{"formula": "Cs2TiMoN4", "sg": "No. 216", "xc": "DFT (LDA)", "volume [Å³/atom]": 19.5}
{"formula": "KLiSi2O5", "sg": "P21", "xc": "DFT-r2SCAN", "volume [Å³/atom]": 13.1, "experimental value": "volume = 12.99 Å³/atom (150 K, diffraction)"}
{"formula": "LiSi (lithium monosilicide)", "sg": "No. 123", "xc": "DFT-r2SCAN", "volume [Å³/atom]": 13.7, "experimental value": "LiSi (I41/a): volume = 15.70 Å³/atom (293 K, diffraction)"}
{"formula": "Li3Mg2Co3O8", "sg": "No. 166", "xc": "r²SCAN+rVV10", "volume [Å³/atom]": 8.2}
{"formula": "Tb2RuPt", "sg": "Fm-3m", "xc": "DFT-r2SCAN", "volume [Å³/atom]": 20.3}
{"formula": "InS (indium monosulfide)", "sg": "No. 225", "xc": "DFT-r2SCAN", "volume [Å³/atom]": 22.4, "experimental value": "InS (Pnnm): volume = 23.29 Å³/atom (diffraction)"}
{"formula": "Na2BaFeH6", "sg": "No. 216", "xc": "DFT-r2SCAN", "volume [Å³/atom]": 11.4}
{"formula": "Ti6IrPb", "sg": "No. 200", "xc": "DFT-r2SCAN", "volume [Å³/atom]": 16.9}
{"formula": "MoO3·H2O", "sg": "No. 1", "xc": "r²SCAN+D4", "volume [Å³/atom]": 10.2}
{"formula": "RbGa(SeO4)2", "sg": "No. 150", "xc": "DFT-r2SCAN", "volume [Å³/atom]": 15.7}
{"formula": "SrIn2Sn2", "sg": "No. 12", "xc": "DFT-r2SCAN", "volume [Å³/atom]": 29.3}
{"formula": "LiSrBi2I", "sg": "P4/nmm", "xc": "r²SCAN+rVV10", "volume [Å³/atom]": 30.7}
{"formula": "Na6CdCl8", "sg": "Fm-3m", "xc": "DFT-r2SCAN", "volume [Å³/atom]": 23.5}
{"formula": "KNbB2O6", "sg": "No. 31", "xc": "r²SCAN+rVV10", "volume [Å³/atom]": 13.2}
{"formula": "LiCuCN2", "sg": "No. 67", "xc": "DFT-r2SCAN", "volume [Å³/atom]": 13.1}
{"formula": "Li2Ca3Al7", "sg": "R-3m", "xc": "DFT-PBEsol", "volume [Å³/atom]": 19.9}
{"formula": "ScTcB2", "sg": "No. 62", "xc": "DFT-r2SCAN", "volume [Å³/atom]": 11.4}
{"formula": "GaCl (gallium monochloride)", "sg": "No. 225", "xc": "vdW-DF3-opt2", "volume [Å³/atom]": 27.1}
{"formula": "Mg3Zn", "sg": "I4/mmm", "xc": "DFT-r2SCAN", "volume [Å³/atom]": 19.9}
{"formula": "NaScZr2N4", "sg": "No. 166", "xc": "DFT-r2SCAN", "volume [Å³/atom]": 12.5}
{"formula": "half-Heusler HfRuSb", "xc": "r²SCAN+rVV10", "volume [Å³/atom]": 20.5}
{"formula": "TiTaH4", "sg": "No. 156", "xc": "DFT-r2SCAN", "volume [Å³/atom]": 7.5}
{"formula": "ordered Ga0.5Al0.5Te", "sg": "No. 160", "xc": "r²SCAN+D4", "volume [Å³/atom]": 31.0}
{"formula": "NaBaAu2Sb2", "sg": "No. 164", "xc": "DFT-PBEsol", "volume [Å³/atom]": 26.6}
{"formula": "K2TiGeSe4", "sg": "Fddd", "xc": "r²SCAN+rVV10", "volume [Å³/atom]": 31.4}
{"formula": "SmCuO3", "sg": "No. 167", "xc": "DFT-r2SCAN", "volume [Å³/atom]": 10.9}
{"formula": "LaYCCl2", "sg": "No. 156", "xc": "HSE06+D3", "volume [Å³/atom]": 22.9}
{"formula": "TbNi2Sn2", "sg": "No. 129", "xc": "DFT-r2SCAN", "volume [Å³/atom]": 19.1}
{"formula": "KCa2YO4", "sg": "No. 42", "xc": "DFT-r2SCAN", "volume [Å³/atom]": 14.7}
{"formula": "ordered Mg0.25Zn0.75O", "sg": "No. 221", "xc": "DFT-r2SCAN", "volume [Å³/atom]": 9.6}
{"formula": "KZnP", "sg": "No. 194", "xc": "DFT-HSE06", "volume [Å³/atom]": 24.7, "experimental value": "volume = 24.48 Å³/atom (diffraction)"}
{"formula": "KAcS2", "sg": "No. 166", "xc": "DFT-r2SCAN", "volume [Å³/atom]": 31.3}